{"formula": "WSi3C4", "sg": "#156", "xc": "GFN1-xTB (tight binding)", "volume [Å³/atom]": 11.9}
{"formula": "hcp zirconium", "xc": "GGA-PBE", "volume [Å³/atom]": 23.4, "experimental value": "volume = 23.28 Å³/atom (diffraction)"}